Calculated properties

CS2 (space group P42/mnm), at 4 GPa by r2SCAN+D3(BJ) -> atomic volume 20.3 Å3/atom
MnIn₂SnO₆ (space group #146) by r2SCAN-L -> density of electronic states g(E) within roughly 0.2 eV on either side of the Fermi level 0.205 states/eV per atom, spin polarization near the Fermi level 97.77 %, largest single-site spin moment (m_max) 4.498 Bohr magnetons
HfMn₂P₂ (space group #139) by r2SCAN+SOC -> density of electronic states g(E) within roughly 0.2 eV on either side of the Fermi level 0.648 states/eV per atom
Fe3Ge (space group Pm-3m), spins parallel by PBEsol -> atomic volume 11.5 Å3/atom [experiment: Fe3Ge (P63/mmc): volume 12.21 Å³/atom (diffraction)]